* orthorhombic YF3: PBE0 computed band gap 10.86 eV
* chalcopyrite AgGaS2 (I-42d): LDA volume 20.3 Å³/atom [measured: volume 21.15 Å³/atom (diffraction)]
* δ-TiH2: PBE0 volume 7.0 Å³/atom [measured: volume 7.25 Å³/atom (diffraction)]
* Ti3GeC2 (#194): B3LYP volume 12.5 Å³/atom
* α-LiZnPO4: PBE0 static dielectric constant 5.5
* triclinic RuP4, at the r2SCAN geometry: LC-ωPBE computed least direct gap 6.83 eV [measured: band gap 0.64 eV (h, triclinic, powder, 400 to 550 K, thermal gap, twice the resistivity activation energy, resistivity vs temperature)]
* K3Cu3Th2S7 (#63), at the r2SCAN geometry: r2SCANh computed band gap 2.25 eV [measured: optical gap 2.49 eV (at an unstated temperature, by optical spectroscopy)]
* Zn2In2S5 (#160), at the r2SCAN+rVV10 geometry: HSE06 with spin-orbit coupling computed least direct gap 0.84 eV [measured: band gap 2.5 eV (IIIa, 300 K, direct, E perpendicular to c, reflection)]
* GdAl2 (#227): r2SCANh isotropic shear modulus 71.7 GPa, isotropic Young's modulus 167 GPa, isotropic Poisson's ratio 0.164, elastic constant C11 182 GPa, elastic constant C12 33.4 GPa, elastic constant C13 33.4 GPa [measured: C11 169.3 GPa (4 K, measured elastic constants), C12 34.92 GPa (4 K, measured elastic constants)]
* NaH3Se2O6 (P21/c), on the r2SCAN structure: G0W0 from PBE computed least direct gap 7.20 eV [measured: optical gap 4.95 eV (α, single crystal, 293 K, optical absorption edge)]
* marcasite-type OsP2 (Pnnm): r2SCAN+D4 lattice constant a 5.090 Å, lattice constant b 5.895 Å, lattice constant c 2.931 Å [measured: a = 5.101, b = 5.902, c = 2.918 Å (on the paper's own axes)]
* α-KHF2: PBE0 (remark: the highest polar mode's) TO phonon at Γ 1368 cm⁻¹
* NdB6 (#221): revPBE isotropic shear modulus 105 GPa, isotropic Young's modulus 261 GPa, isotropic Poisson's ratio 0.243, elastic constant C11 448 GPa, elastic constant C12 29.9 GPa, elastic constant C13 29.9 GPa [measured: C11 469 GPa (single crystal, 200 K, ultrasonic), C12 73 GPa (single crystal, 200 K, ultrasonic)]
* 1:2 ordered perovskite Ba3MgNb2O9: GGA-PBEsol volume 13.5 Å³/atom [measured: volume 13.65 Å³/atom (diffraction)]
* Ba2CuTeO6 (C2/m): vdW-DF3-opt2 spin moment of Cu 0.52 μB
* antifluorite Li2Te (#225): HSE lattice constant a 6.482 Å [measured: a = 6.504 Å (antifluorite)]
* sulvanite Cu3NbS4: MS2 lattice constant a 5.465 Å [measured: a = 5.5 Å (X-ray diffraction)]
* paraelectric SbSI (#62), at the r2SCAN+rVV10 geometry: LAK computed band gap 2.07 eV [measured: band gap 1.88 eV]
* titanite-type CaSi2O5: vdW-DF2 bulk modulus 155 GPa [measured: bulk modulus 178.2 GPa (titanite structure, A2/a, isothermal, high-pressure phase, K' fixed at 4, high-pressure X-ray diffraction)]
* orthorhombic Cs2SO4: PBE0 (remark: the highest polar mode's) TO phonon at Γ 1157 cm⁻¹
* TiS3 (P21/m): r2SCAN-L (remark: without LO-TO splitting) highest zone-center phonon 556 cm-1 [measured: highest zone-centre phonon 562 cm⁻¹ (298 K, Ag mode, Raman)]
* CeAl2 (Fd-3m): vdW-DF3-opt2 spin moment of Ce 0.76 μB [measured: ordered moment 0.53 μB (for Ce)]
* LaCu2 (P6/mmm): rVV10 volume 21.3 Å³/atom [measured: volume 20.81 Å³/atom (diffraction)]
* Sr4V2O4(Se2O5)(SeO3)4 (#43), at the r2SCAN geometry: LC-ωPBE computed band gap 9.68 eV [measured: band gap 2.66 eV (powder, UV-vis diffuse reflectance)]
* Mg10Si3O14(OH)4 (#34): PBE+D3 formation energy -2.56 eV/atom [measured: Mg10Si3O14(OH)4 (superhydrous B, Pnnm): formation enthalpy -9328 kJ/mol (298 K, drop-solution calorimetry)]
* HoIr2 (#227): r2SCANh volume 17.5 Å³/atom [measured: volume 17.60 Å³/atom (diffraction)]
* cubic BaZrO3 (#221): rev-vdW-DF2 formation energy -3.51 eV/atom [measured: formation enthalpy -1779 kJ/mol (cubic perovskite, powder, 298.15 K, bomb calorimetry)]
* Y2Mo4O15 (#14): GGA-PBE formation energy -2.46 eV/atom
* AgBiP2Se6 (#148): vdW-DF2 computed least direct gap 0.94 eV [measured: smallest direct gap 1.67 eV (at 20 K, by thermoreflectance, on a thin flake)]
* alpha-Sr3(PO4)2: LAK formation energy -3.17 eV/atom [measured: formation enthalpy -4129 kJ/mol, or -3.292 eV/atom (298 K)]
* alpha-BeH2 (#72): MS2, Reuss's bound, as under hydrostatic pressure bulk modulus 25 GPa
* cubic CoSe2 (#205): rev-vdW-DF2 lattice constant a 5.804 Å [measured: a = 5.857 Å (pyrite)]